Computed values

[r2SCAN] X2-O5SiY2 [C2/c]: formation enthalpy = -3.66 eV per atom [expt.: formation enthalpy = -2868 kJ/mol (high-temperature drop solution calorimetry)]
[r2SCAN] Ti4N3 [Cmmm]: calculated band-gap energy = 0.00 eV
[r2SCAN] tetragonal Al3InSb4 [I-42m], temperature: 300: r2SCAN BTE lattice thermal conductivity along c at 300 K = 18.58 W/m·K
[Boltzmann equation in PET-MAD, on a structure that the potential relaxed and DFT didn't] CaAs2O6 [P63/mcm], temperature: 300: off-diagonal fraction κOD/κL at 300 K (phonon Boltzmann transport, MLFF) = 2.03 %, fraction of the scattering of heat-carrying phonons arising from four-phonon (4ph) processes at 300 K in a Boltzmann transport calculation with a machine learning interatomic potential (MLIP) = 2.9 %, phonon mean free path at which the normalized cumulative κL reaches 0.5 (BTE with an MLFF, T = 300 K) = 52.0 nm, a-axis lattice thermal conductivity at 300 K (BTE, machine-learned potential) = 24.36 W/m·K, κph,b (300 K, MLIP + BTE) = 24.36 W/m·K, phonon thermal conductivity along the c axis at 300 K from the BTE with an ML potential = 8.95 W/m·K
[r2SCAN with the coupling to phonons] monoclinic C6Nb5Sc [C2/m], spin-orbit: if heavy: Sommerfeld constant from r2SCAN with any spin-orbit coupling correction included = 13.85 mJ/(mol K²)
[r2SCAN] orthorhombic Al2Ca5Sb6 [Pbam]: density ρ = 4.29 g/cc, energy relative to competing phases = -17 meV/atom, cohesive energy = 3.48 eV per atom [expt.: density = 4.31 g/cm³ (theoretical density from unit cell)]
[HSE06] AgB3O5 [Pna21]: average volume per atom = 10.6 Å3/atom
[r2SCAN+rVV10] orthorhombic La2Te3 [Pnma]: calculated lowest direct bandgap = 0.37 eV [expt.: La2Te3 (I-43d): band gap = 1.4 eV]